Benchmark for NH4BAsO4F (Cc)

Volume
- lab: 9.57 Å³/atom (293 K, diffraction)
- calculated, r2SCAN+rVV10: 9.23 Å³/atom